Calculated properties

HSE06 hybrid DFT predicts that Ba1 Ir1 O4 (space group P1) has a calculated lowest direct bandgap of 1.58 eV.
r2SCAN meta-GGA predicts that YFeScCrN4 (space group C2/m) has a calculated lowest direct bandgap of 0.83 eV.
HSE06 hybrid DFT gives Al1 Sc1 Se5 Zn2 (space group R3m) a calculated lowest direct bandgap of 0.92 eV and a calculated Eg (with SOC) of 0.79 eV.
HSE06 hybrid DFT predicts that Ag2 O7 W2 (space group Fd-3m) has a calculated lowest direct bandgap of 0.33 eV, a calculated Eg (with SOC) of 0.17 eV, a density ρ of 8.42 g/cm³ and an energy above the convex hull of competing phases of 221 meV atom⁻¹.
HSE06 hybrid DFT gives TiMoCo2Ge2 (space group I-42d) a calculated lowest direct bandgap of 1.42 eV.
r2SCAN meta-GGA predicts that As1 Fe1 O1 Sr1 (space group Cmc2_1) has a calculated lowest direct bandgap of 0.95 eV.
r²SCAN+rVV10 gives F4 Nb1 (space group C2/m) a calculated lowest direct bandgap of 1.48 eV.
HSE06 hybrid DFT gives As2 Se1 Te2 (space group R-3m) a calculated lowest direct bandgap of 0.90 eV.
HSE06 hybrid DFT predicts that O2 Sr1 (space group C2/c) has a calculated lowest direct bandgap of 5.34 eV and a calculated Eg (with SOC) of 5.18 eV.
r²SCAN+rVV10 predicts that Ga1 Sb3 Sn1 Zn1 (space group P2_1) has a calculated lowest direct bandgap of 0.20 eV.
HSE06 hybrid DFT predicts that TeS2 (space group Ama2) has a calculated lowest direct bandgap of 2.49 eV.
r2SCAN meta-GGA predicts that Al12 C12 V1 Y3 (space group P-3m1) has a calculated lowest direct bandgap of 0.15 eV and a calculated Eg (with SOC) of 0.15 eV.
HSE06 hybrid DFT predicts that N4 O1 Sr8 (space group F-43m) has a calculated lowest direct bandgap of 1.03 eV.
r²SCANh gives ordered Mg0.5Zn0.5S (space group I-42d) a calculated lowest direct bandgap of 4.02 eV, a density ρ of 3.02 g/cm³ and an energy above the convex hull of competing phases of 26 meV atom⁻¹.
r2SCAN meta-GGA gives Ag1 Nb1 O3 (space group C2/m) a calculated lowest direct bandgap of 2.25 eV. In experiments on Ag1 Nb1 O3 (Pbcm), the optical gap is 2.8 eV (roughly, at an unstated temperature, by optical absorption, on a polycrystal).
HSE06 hybrid DFT gives MgB4 (space group Pnma) a calculated lowest direct bandgap of 1.09 eV.
HSE06 hybrid DFT predicts that CsNaMn2P2 (space group P4/nmm) has a calculated lowest direct bandgap of 1.55 eV.
r2SCAN meta-GGA predicts that Ag2 O5 Pt1 Zr1 (space group C2/m) has a calculated lowest direct bandgap of 0.65 eV.
r²SCAN+rVV10 gives Y2FeS4 (space group Cmc21) a calculated lowest direct bandgap of 0.84 eV.
HSE06 hybrid DFT gives O8 P2 Zn3 (space group P-1) a calculated lowest direct bandgap of 5.45 eV.
HSE06 hybrid DFT predicts that Ba1 O6 Pb1 Zr2 (space group R3) has a calculated lowest direct bandgap of 5.06 eV.
HSE06 hybrid DFT gives MgZrO3 (space group R3c) a calculated lowest direct bandgap of 6.46 eV.
HSE06 hybrid DFT predicts that Ba3 Ir2 O9 (space group P6_3/mmc) has a calculated lowest direct bandgap of 2.17 eV.
r²SCAN+rVV10 predicts that Hf2 S5 (space group C2/m) has a calculated lowest direct bandgap of 1.50 eV.